the Ti-Co-Ni compound Ti4Co5Ni (space group P4/mmm) (+0.5% equibiaxial strain in (110)) was studied in DFT (PBEsol), where its mean atomic volume equals 12.2 Å^3/atom.
Lu4AsPSe3 (space group P-6m2) was studied in DFT (r2SCAN), where its mean atomic volume equals 25.9 Å^3/atom.
WGe2 (tungsten digermanide) (space group I4/mmm) was studied in PET-MAD-S 1.6 (machine-learned potential), where its mean atomic volume equals 15.0 Å^3/atom.
Ga3AlPAs3 (space group Cm) (+0.8% equibiaxial strain in (010)) was studied in DFT (r2SCAN), where its mean atomic volume equals 22.4 Å^3/atom.
Pt3Ni4Ge3Si (space group P3m1) (+0.8% equibiaxial strain in (0001)) was studied in DFT (r2SCAN), where its mean atomic volume equals 14.2 Å^3/atom.
rock-salt MgS (space group Fm-3m) was studied in DFT (PBEsol), where its mean atomic volume equals 17.4 Å^3/atom. Experimentally, it has a volume of 17.61 Å³/atom (diffraction).
FeB-type MnB (space group Pnma) was studied in DFT (PBEsol), where its mean atomic volume equals 8.1 Å^3/atom. In experiments on it, the volume is 8.58 Å³/atom (diffraction).
lanthanum scandium oxide (La3ScO6) (space group Cm) was studied in DFT-LDA, where its mean atomic volume equals 14.7 Å^3/atom.